Calculated properties

tetragonal Pb5MnTi4O15 (P4) by hybrid DFT (HSE06) → theoretical Eg (with SOC) 1.30 eV
tetragonal MgB2Se4 (I-4) by r²SCAN+rVV10 → volume 19.4 Å3/atom
tetragonal Fe3O4 (iron(II,III) oxide) (P4_1) by r²SCAN+U with independent particles and r²SCAN+U's gap, at long wavelengths → zero-frequency birefringence at the independent-particle level 0.037, static refractive index in the independent-particle approximation 2.49; vs experiment: Fe3O4 (inverse spinel, Fd-3m): refractive index = 2.42
zinc-blende ZnTe, (110)-oriented surface by r²SCAN+rVV10 → VBM depth below vacuum 5.39 eV; vs experiment: ionisation energy = 5.76 eV ((110) face)
orthorhombic TiW (Cmmm) by DFT (r2SCAN) → net magnetization 0.00 Bohr magnetons per atom
MnTiO4 (Cmmm) by r²SCAN+U → shear modulus 124 GPa, Young modulus 318 GPa
tetragonal ZnGaAlSiAs4 (I-4), gap: own, wavelength: 589, thickness: 500 by r²SCAN with independent particles and HSEsol's gap, at long wavelengths → static refractive index in the independent-particle approximation 3.14, zero-frequency birefringence at the independent-particle level 0.001
triclinic C16H20B2N2 (P-1) by derived from the Bethe-Salpeter equation (on r²SCAN's bands) and from G0W0 with the Bethe-Salpeter equation (from r²SCAN) → surplus of the singlet energy over twice the triplet energy -0.11 eV, lowest triplet exciton energy 1.48 eV
rhombohedral TlPb6BiNiSi6O21 (R3c) by DFT (r2SCAN) → formation enthalpy -2.14 eV per atom
orthorhombic Ga3GeSbAs2 (Imm2), (010)-oriented surface by r²SCAN+rVV10 → specific surface energy 0.81 J/m²
rhombohedral PtS2 (platinum disulfide) (R-3m), gap: HSE06, wavelength: 589, thickness: 500 by r²SCAN with independent particles and HSE06's gap, at long wavelengths → static refractive index in the independent-particle approximation 3.42, zero-frequency birefringence at the independent-particle level 0.549
triclinic (OF2)(SF6) (P-1) by r²SCAN+rVV10 → formation enthalpy -1.38 eV per atom
orthorhombic GdReB2 (Pnma) by r²SCAN+rVV10 → formation enthalpy -0.52 eV per atom
A15 Nb3Au by DFT (r2SCAN) → shear modulus 70 GPa, Young modulus 187 GPa
monoclinic YNb5C6 (C2/m) by DFT (r2SCAN) → K0 275 GPa
cubic Sr3LaBi3 (P2_13), temperature: 600, carriers: electrons, doping: 19 by DFT (r2SCAN) → AMSET electron mobility along the second-best axis at 600 K 3 cm2/V·s, polar optical phonon (POP) fraction of intrinsic electron scattering at 600 K 96 %, intrinsic electron–polar-phonon scattering rate at 600 K 232.2 per ps, AMSET carrier mobility at an n-type doping level of 10¹⁹ cm⁻³ and T = 600 K 3 cm2/V·s, AMSET n-type conductivity at 600 K for n = 10¹⁹ cm⁻³ 4 S/cm, n-type PF_max at 600 K (AMSET, best axis) 8.7 μW/(cm K²)
KInSb4 (Fdd2), temperature: 300, bands: hse06, carriers: electrons, doping: 19 by strained cells' stresses (r²SCAN) → longitudinal modulus M passed to AMSET 44 GPa
Ni3P (Pnma) by DFT (r2SCAN) → shear modulus 69 GPa, Young modulus 186 GPa
hexagonal Hf2TiSnB4 (P-6m2) by DFT (r2SCAN) → mass density 9.64 g/cm³, energy above the lowest-energy combination of other phases 38 meV/atom, cohesive energy of the solid 6.56 eV per atom, D(EF) 0.16 per eV per atom
hexagonal GaP (gallium phosphide) (P6_3/mmc) by DFT (r2SCAN) → formation enthalpy 0.01 eV per atom; vs experiment: GaP (cubic, F-43m): formation enthalpy = -102.5 kJ/mol (298 K)
monoclinic NdBiHf2O7 (Cc), temperature: 300 by Boltzmann equation in r²SCAN → mean phonon Γ/ω (r2SCAN, 300 K) 6.3 %, relative coherence contribution to the lattice thermal conductivity at room temperature (r2SCAN) 60 %
ScSeS (P-1) by strained cells' levels (r²SCAN, without spin-orbit coupling) → conduction-band deformation potential 5.3 eV
hexagonal Mn3Pt (P6_3/mmc), (10-13)-oriented surface by DFT (r2SCAN) → specific surface energy 1.74 J/m²
monoclinic Nd2SiO5 (neodymium monosilicate) (P2_1/c) by DFT (r2SCAN) → shear modulus 53 GPa, Young modulus 138 GPa